First-principles data

Crystal & Symmetry & Case & Method & Remark & Result & measured \\
\hline
MnNiP2S6 & C2 & -3.6% (001) biaxial strain & PBE0 & - & largest on-site spin moment 4.286 μB & - \\
Mn2Tl2O5 & Cmc21 & - & r²SCAN & - & largest on-site spin moment 4.520 μB & - \\
NaFe2AgF7 & Imma & - & r²SCAN & - & largest on-site spin moment 4.190 μB & - \\
MnFeP2S6 & - & atomically thin sheet & GGA-PBE & - & largest on-site spin moment 4.058 μB & - \\
CrNiSe2 & P-3m1 & +1.6% [1-100] uniaxial strain & HSEsol & - & largest on-site spin moment 3.202 μB & - \\
HfTi2VO8 & Pm & +0.8% [100] uniaxial strain & r²SCAN & - & largest on-site spin moment 0.784 μB; elastic strain energy 0.311 meV/atom; applied uniaxial stress (σ > 0 for tension) 1.226 GPa & - \\
FeTl2V2O8 & P4bm & - & r²SCAN & - & largest on-site spin moment 3.270 μB & - \\
AgCrSe2 & R3m & spins alternating (10-11) planes & mBJ & - & largest on-site spin moment 2.717 μB & AgCrSe2 (hexagonal delafossite-type, polar R3m): ordered moment = 2.53 μB (for Cr, 1.5 K, neutron powder diffraction) \\
Co3Fe2VO8 & R-3m & - & r²SCAN & - & largest on-site spin moment 3.900 μB & - \\
Fe3Pd5Ag2 & C2/m & - & GGA-PBE & - & largest on-site spin moment 3.260 μB & - \\
La4TiV2O12 & P1 & - & PBE+U & - & largest on-site spin moment 0.980 μB & - \\
FeBr3 (ferric bromide) & R-3 & -2.4% (0001) biaxial strain & rVV10 & - & largest on-site spin moment 3.586 μB; elastic strain energy 5.632 meV/atom; average in-plane stress (σxx + σyy)/2 (tensile > 0) -1.468 GPa & unstrained FeBr3 (R-3): ordered moment = 4.9 μB (single crystal, for Fe, 4.8 K, single-crystal neutron diffraction) \\
rhombohedral LaFeO3 & R-3c & - & GGA-PBE & - & largest on-site spin moment 3.904 μB & LaFeO3 (orthorhombic perovskite, Pnma): ordered moment = 4.6 μB (for Fe) \\
FeHfF7 & P21/m & - & PBE+U & - & largest on-site spin moment 4.420 μB & - \\
Li2NbOsO6 & R-3 & - & rSCAN & - & largest on-site spin moment 1.958 μB & - \\
La4Ni13C4 & Cmmm & - & GGA-PBE & - & largest on-site spin moment 0.000 μB & - \\
FeZnC2O6 & P-1 & - & r²SCAN & - & largest on-site spin moment 3.670 μB & - \\
Ni3Al2 & P4/mmm & +0.75% (001) biaxial strain & GGA-PBE & doubtful & largest on-site spin moment 0.202 μB & - \\
KCoMo2O8 & C2/m & - & PBE+U & - & largest on-site spin moment 3.140 μB & - \\
HCrO2 & Pm & +2.4% [001] uniaxial strain & RPBE & - & largest on-site spin moment 2.731 μB & - \\
VBr2 (vanadium(II) bromide) & P-3m1 & - & PBE+U & not the ground state & largest on-site spin moment 2.645 μB & - \\
Y3Mn8C6 & Fmmm & - & GGA-PBE & - & largest on-site spin moment 1.640 μB & - \\
cubic copper(II) chromite & - & -0.75% (111) biaxial strain & GGA-PBE & - & largest on-site spin moment 2.635 μB; elastic strain energy 1.120 meV/atom; average in-plane stress (σxx + σyy)/2 (tensile > 0) -2.049 GPa & unstrained CuCr2O4 (Fddd): ordered moment = 2.61 μB (for Cr, 2 K, neutron powder diffraction) \\
Li2Fe3TeO8 & P63mc & +4.5% (0001) biaxial strain & r²SCAN & - & largest on-site spin moment 4.032 μB & - \\
AgCrTaO5 & C2/c & - & r²SCAN & - & largest on-site spin moment 1.840 μB & - \\
Ag2CoCrO4 & C2/m & - & r²SCAN & - & largest on-site spin moment 2.860 μB & - \\
KMnH3 & Pm-3m & - & r²SCAN & - & largest on-site spin moment 4.246 μB & - \\
NaMn3Fe4O12 & Im-3 & - & PBE+U & - & largest on-site spin moment 4.160 μB & - \\
V2Se3Te & - & atomically thin sheet, biaxially strained in plane by +1.2% & GGA-PBE & - & largest on-site spin moment 0.987 μB; elastic strain energy 2.911 meV/atom; mean in-plane 2D stress (positive = tensile) 1.168 N/m & - \\
Cd2Mn2SeTe3 & Cm & +3% (001) biaxial strain & GGA-PBEsol & - & largest on-site spin moment 4.175 μB; elastic strain energy 7.831 meV/atom; average in-plane stress (σxx + σyy)/2 (tensile > 0) 1.405 GPa & - \\
LuCr4Al8 & I4/mmm & - & GGA-PBE & - & largest on-site spin moment 0.850 μB & - \\
GeMn2O4 & Fd-3m & - & GGA-PBEsol & not the ground state & largest on-site spin moment 4.379 μB & - \\